* YZnAl (P-3m1): DFT (r2SCAN) volume 20.8 Å³ per atom
* Zr3Sn (Fm-3m): DFT-PBE volume 22.3 Å³ per atom [lab value: Zr3Sn (Pm-3n): volume = 22.31 Å³/atom (diffraction)]
* NaCl-type lanthanum monobismuthide: DFT-PBEsol volume 35.2 Å³ per atom
* Sr2ScVO6 (R32): DFT (r2SCAN) volume 12.3 Å³ per atom
* Bi₂PtSe₂ (R-3m): r2SCAN+D3 volume 25.1 Å³ per atom
* Tl₃FeI₂F₄ (P4/mmm): DFT (r2SCAN) volume 23.7 Å³ per atom
* BaBeAs₂ (I4/mmm): r2SCAN+rVV10 volume 22.5 Å³ per atom
* RbSrBiO3 (P3): DFT (r2SCAN) volume 21.0 Å³ per atom
* CaZn4Al2Ge2 (P4/mmm): DFT (r2SCAN) volume 17.4 Å³ per atom
* BiAlTeO6 (Pna21): hybrid DFT (HSE06) volume 11.7 Å³ per atom
* germanium monotelluride (P6₃mc): HSE06+D3 volume 34.5 Å³ per atom [lab value: GeTe (Fm-3m): volume = 27.27 Å³/atom (diffraction)]
* Li2B3N3Br2 (P321): rev-vdW-DF2 volume 16.3 Å³ per atom
* Ra₃PbO (Pm-3m): DFT (r2SCAN) volume 36.6 Å³ per atom
* ThBe₂Ge₂ (I4/mmm): DFT (r2SCAN) volume 16.6 Å³ per atom
* Mg₂RhH₆ (Fm-3m): r2SCAN+rVV10 volume 7.8 Å³ per atom
* SrMg₄Zn (Cmcm): DFT (r2SCAN) volume 25.3 Å³ per atom
* MgIn2Te (I4/mmm): DFT-PBEsol volume 27.4 Å³ per atom
* GeTe3I2 (R-3m): rev-vdW-DF2 volume 35.4 Å³ per atom
* Li2BaSnS4 (I-42m): r2SCAN+rVV10 volume 23.6 Å³ per atom
* wurtzite magnesium selenide (P6₃mc): r2SCAN+rVV10 volume 26.1 Å³ per atom
* Be₂ThSe₄ (Cccm): DFT (r2SCAN) volume 21.8 Å³ per atom
* ordered CsBr₁.₅Cl₁.₅ (Pmc2₁): r2SCAN+rVV10 volume 34.6 Å³ per atom
* MgPt₂Al₂ (P-3m1): DFT-PBEsol volume 16.6 Å³ per atom
* Ca₂InSbTe₄ (Cmmm): rev-vdW-DF2 volume 32.2 Å³ per atom
* SrGa (Pm-3m): DFT (r2SCAN) volume 29.6 Å³ per atom
* La₅Mg (C2/m): DFT (r2SCAN) volume 34.4 Å³ per atom
* ZnGaSe₂ (P3m1): r2SCAN+D4 volume 23.9 Å³ per atom
* NaVWO₆ (P1): DFT (LDA) volume 11.4 Å³ per atom
* Cs3Pb2F7 (Cmc21): DFT (r2SCAN) volume 23.6 Å³ per atom
* Li2BeSiS4 (Pmn21): DFT (r2SCAN) volume 17.8 Å³ per atom
* NiAs-type TiTe (P63/mmc), no spin: r2SCAN+rVV10 volume 21.0 Å³ per atom [lab value: TiTe (P63/mmc): volume = 20.34 Å³/atom (diffraction)]
* Ge₂Sb₂Te (R-3m): r2SCAN+rVV10 volume 25.2 Å³ per atom